Computed values

BEEF-vdW predicts that tetragonal PtFe6Ni7 [P4/mmm] has a net spin moment of 1.44 Bohr magnetons per atom.

DFT (PBEsol) gives monoclinic Fe2Co5Ni5 [C2/m] a V/N of 10.5 Å³/atom.

HSE06 hybrid DFT gives tetragonal bilayer strontium ruthenate (Sr3Ru2O7) [I4/mmm] ([110], [001] shear strain component = +5.4%) a computed bandgap energy of 0.00 eV.

BEEF-vdW gives rhombohedral ZnSnS3 [R-3] a conduction-band effective mass of 0.16 m_0.

HSE06 hybrid DFT gives ThSi2-type uranium disilicide a V/N of 17.5 Å³/atom. When USi2 (I41/amd) is measured, the volume is 18.14 Å³/atom (diffraction).

Stillinger-Weber (force field) gives trigonal zinc sulfide (ZnS) [P3m1] (-1.6% isotropic strain within the (11-20) plane) an E(ε) − E(0) of 3.395 meV per atom and a ⟨σ∥⟩ (tension positive) of -1.828 GPa.

mBEEF predicts that monoclinic C6H3F3 [C2/c] (P = 6 GPa) has a conduction-band effective mass of 3.31 m_0.

DFT (PBEsol) gives monoclinic ordered SnHgSe0.5Te1.5 [C2/m] a density of states N(E) averaged over approximately EF ± 0.2 eV of 0.356 states/eV per atom.

DFT (PBEsol) predicts that trigonal Fe7InAl4 [P-3m1] has a net spin moment of 1.07 Bohr magnetons per atom.

DFT (PBEsol) predicts that hexagonal TaTi2C2 [P6_3/mmc] has an E_form of -0.69 eV/atom.

DFT (PBEsol) predicts that monoclinic Si2CO6 [C2] (+0.5% isotropic strain within the (001) plane) has an E(ε) − E(0) of 0.111 meV per atom and a ⟨σ∥⟩ (tension positive) of 0.773 GPa.

DFT (PBEsol) gives rhombohedral ordered Li0.5Na0.5PbCl3 [R3] (ordered, space group R3, 12% unlike pairs) an energy relative to the R3 ordering with 100% unlike pairs of 28.40 meV per atom.